* Ba4Ge3S9Cl2 [P63]: RPBE ΔEf -1.4 eV/atom
* B2 AlFe: AM05 ΔEf -0.3 eV/atom; vs experimental value: formation enthalpy -51.04 kJ/mol (298 K)
* tetragonal Na3SbS4 [P-421c]: r²SCANh (remark: the highest polar mode's) long-wavelength transverse optical (TO) phonon frequency 400 1/cm
* AuSe (gold selenide) [C2/m]: LDA volume 21 Å³ per atom; vs experimental value: volume 23.02 Å³/atom (diffraction)
* CrOCl [Pmmn]: SCAN theoretical band gap 2.1 eV; vs experimental value: band gap 2.8 eV
* bixbyite In2O3 [Ia-3]: SCAN isotropic shear modulus 68.6 GPa, polycrystalline elastic modulus E 181 GPa, polycrystalline Poisson's ratio ν 0.324, elastic modulus C11 259 GPa, elastic modulus C12 128 GPa, elastic modulus C13 128 GPa; vs experimental value: In2O3 (phase not stated): Young's modulus 160.03 GPa (film, 298 K, crystallised by plasma bombardment at -800 V bias, on glass, 30 nm indentation depth, nanoindentation)
* Al2W3O12 [Pbcn]: vdW-DF3-opt2 volume 16 Å³ per atom
* alpha-La: HSE06 volume 39 Å³ per atom; vs experimental value: volume 37.42 Å³/atom (diffraction)